In experiments on unstrained GeSe2 (amorphous), the optical gap is 2.1 eV (298 K). Calculations on 1T-GeSe2 (P-3m1) (at the lattice parameters of SnSe2) with HSE06 yield a theoretical electronic band gap of 0.00 eV.

Calculations on orthorhombic Ge2N2O (Cmc21) ((001) plane strained biaxially by +0.8%) with HSE06@PBE yield a theoretical electronic band gap of 4.21 eV.

Calculations on tetragonal AlCoPtRu2 (I4mm) with r2SCAN yield a theoretical electronic band gap of 0.00 eV.

As measured, In (I4/mmm) has a band gap of 0 eV (a metal, no gap). With r²SCAN+D3(BJ), we obtain for cubic In (I-43d) a theoretical electronic band gap of 0.00 eV.

With HSE06+D3(BJ), we obtain for monoclinic GaAl2In3Sb3As3 (Cm) a theoretical electronic band gap of 0.00 eV.

Calculations on orthorhombic Sn2In3 (Fmmm) ((001) plane strained biaxially by +0.8%) with PBE yield a theoretical electronic band gap of 0.00 eV.

With PBE0@PBE, we obtain for orthorhombic Al2MgO4 (Imma) ((010) plane strained biaxially by +2.4%) a theoretical electronic band gap of 6.74 eV.

With LDA, we obtain for SnPtS3Se (P3m1) a theoretical electronic band gap of 0.41 eV.

With HSE03, we obtain for hexagonal Sc2H3P3O9 (P63/m) (+3.6% biaxial (0001) strain at constant perpendicular cell length) a theoretical electronic band gap of 6.24 eV.

Calculations on orthorhombic GaSc2N3 (Immm) with PBE yield a theoretical electronic band gap of 0.89 eV.

In the lab, GeTe (amorphous) shows an optical gap of 0.5 eV (300 K, photon energy where absorption coefficient is 100 cm-1, optical absorption). Calculations on cubic GeTe with HSE06@PBE yield a theoretical electronic band gap of 0.76 eV.

Calculations on a 2D sheet of ZnTeO4 with HSE06@PBE yield a theoretical electronic band gap of 3.79 eV.

Calculations on orthorhombic InMgP2C2 (Pmm2) with rSCAN yield a theoretical electronic band gap of 0.00 eV.

With HSE06, we obtain for tetragonal MgBe3O4 (I-42m) a theoretical electronic band gap of 7.71 eV.

Calculations on orthorhombic TaSiCSn (Pmm2) (under 2.5 GPa pressure) with r2SCAN yield a theoretical electronic band gap of 0.00 eV.

With LDA, we obtain for rhombohedral VSe2 (R3m) (at the lattice parameters of NbSe2) a theoretical electronic band gap of 0.00 eV.

Calculations on rhombohedral Au3Ba2Sb3O8 (R32) with PBE yield a theoretical electronic band gap of 0.00 eV.

Calculations on violarite (FeNi2S4) (Fd-3m) (-0.5% biaxial strain in the (110) plane) with PBE yield a theoretical electronic band gap of 0.00 eV.

Calculations on tetragonal SnHfPb2O6 (P4/mmm) with HSE06@PBE yield a theoretical electronic band gap of 3.62 eV.

With PBE, we obtain for monoclinic Y2GeSiO7 (Cm) ((010) plane strained biaxially by -0.5%) a theoretical electronic band gap of 4.42 eV.

Calculations on trigonal TiGeC2 (P3m1) with GW (G₀W₀@PBE) yield a theoretical electronic band gap of 1.90 eV.

With r2SCAN, we obtain for tetragonal HfTiCN (P4/mmm) ((100) plane strained biaxially by -2.4%) a theoretical electronic band gap of 0.00 eV.

With SCAN, we obtain for hexagonal MnS (P63/mmc) (ε_[11-20] = -1.6%, uniaxial) a theoretical electronic band gap of 0.63 eV.

Calculations on tetragonal Nb2TiCN2 (I4mm) (+4.5% [001]/[100] shear strain) with WC yield a theoretical electronic band gap of 0.00 eV.

As measured, unstrained AlAs (zincblende, F-43m) has a band gap of 2.15 eV (298 K). Calculations on AlAs ((001) plane strained biaxially by +0.75%) with HSE06@PBE yield a theoretical electronic band gap of 2.01 eV.

Experimentally, ZnCdSe2 (alloy, F-43m) has a band gap of 2.1 eV (experimental value quoted from Adachi's 2009 compilation). Calculations on orthorhombic ZnCdSe2 (Pmc21) with rSCAN yield a theoretical electronic band gap of 1.21 eV.

Calculations on In2Ga2As3Sb (P3m1) with vdW-DF-cx yield a theoretical electronic band gap of 0.00 eV.

Calculations on trigonal Ge3Si5C5Sn3 (P3m1) (ε_[1-100] = +2%, uniaxial) with revTPSS yield a theoretical electronic band gap of 0.00 eV.

Calculations on tetragonal SnHfO4 (P-4m2) with WC yield a theoretical electronic band gap of 1.84 eV.

Calculations on orthorhombic Pb3GeSn2 (Imm2) with LDA yield a theoretical electronic band gap of 0.00 eV.

In the lab, unstrained BaSe (NaCl type, Fm-3m) shows a band gap of 3.42 eV (single crystal, 2 K, indirect, X conduction band to Γ valence band). Calculations on rock-salt BaSe (Fm-3m) ((001) plane strained biaxially by +1.5%) with PBEsol yield a theoretical electronic band gap of 1.77 eV.

Calculations on cubic FePt3 (Pm-3m) (at the lattice parameters of Co3Fe) with PBE yield a theoretical electronic band gap of 0.00 eV.